Simulation summary

| formula | space group | case | functional | remark | result | observed |
|---|---|---|---|---|---|---|
| SrGa6 | P4/mmm | - | rMS-RPBEl | - | formation energy per atom -0.26 eV atom⁻¹ | - |
| GeSc₂Se₄ | - | freestanding sheet | HSE06 hybrid DFT | doubtful | ionisation energy 5.29 eV | - |
| zircon lutetium orthovanadate | - | biaxial ε_∥ = -1.5%, (001) plane | PET-MAD-S 1.6 (machine-learned potential) | - | atomic volume 12.5 A^3/atom | unstrained LuVO4 (I41/amd): volume 12.80 Å³/atom (298 K, diffraction) |
| Fe3N2 | I4/mmm | spins alternating (100) planes | HSE06 hybrid DFT | - | theoretical band-gap energy 0.00 eV | - |